Computed values

Crystal	Space group	System	Functional	Remark	Result	measured
Hf2Zr2S5Te3	Pm	-1.2% uniaxial strain along [001]	r2SCAN+D3(BJ)	-	largest Hf–ligand distance in the first coordination shell 2.887 angstrom; mean transverse strain ε$_{trans}$ 0.260 %	-
indium(III) antimonide	Pmna	+3% axial strain in the [001] direction	r2SCAN meta-GGA	-	lattice parameter a 5.748 angstrom; lattice parameter b 24.41 angstrom; c 3.254 angstrom; density 6.883 g/cm^3; ⟨d$_{NN}$⟩ 3.012 angstrom; smallest first-neighbour distance of antimony 3.009 angstrom	unstrained InSb (cubic -43m, F-43m): density 5770 kg/m³
Cu$_2$Ge$_2$SSe$_3$	Cmmm	cell parameters taken from Sn$_2$Ge$_2$SSe$_3$	r2SCAN meta-GGA	-	DOS within ~0.2 eV of E$_F$ 0.778 states/eV per atom	-
O$_3$PbRh	P6$_3$/mmc	cell parameters taken from BaRhO$_3$	TPSS	-	DOS within ~0.2 eV of E$_F$ 0.545 states/eV per atom	-
Mo$_3$Zr$_4$	I4/mmm	-	PET-OMat-S (machine-learned potential)	-	ΔE$_f$ 0.02 eV/atom	-
Cs$_2$F$_5$HfKO	I4mm	-	r2SCAN meta-GGA	-	ΔE$_f$ -3.45 eV/atom	-
ScZr2In3	Cmmm	-2.4% biaxial strain in the (010) plane	GGA-PBEsol	-	DOS within ~0.2 eV of E$_F$ 0.779 states/eV per atom; strain energy 12.58 meV/atom; mean in-plane normal stress in the tension-positive convention -4.033 GPa	-
ordered Hg$_{0.25}$Mg$_{0.75}$S	R3m	-	GGA-PBEsol	doubtful	one-third of the trace of the high-frequency dielectric tensor 5.261; static refractive index n(0) averaged over directions 2.294	-
Au$_3$Nb$_2$	I4/mmm	-	GGA-PBEsol	-	atomic volume 16.9 Å^3/atom	-
chalcopyrite silver indium telluride	-	-	r2SCAN meta-GGA	-	lattice parameter a 6.515 angstrom; c 12.84 angstrom; density 5.826 g/cm^3; ⟨d$_{NN}$⟩ 2.800 angstrom	a = 6.467, c = 12.633 Å (diffraction), density 6.05 g/cm³ (chalcopyrite, 298 K)
phosphoric acid	Cm	at 4 gigapascals	DD-RSH-CAM	-	calculated energy gap 11.03 eV	-
hexagonal LiO	P63/mmc	+1.5% uniaxial strain along [1-100], other dimensions held	HSE06 hybrid DFT	doubtful	orientationally averaged effective hole mass (harmonic average) 2.490 m_0	-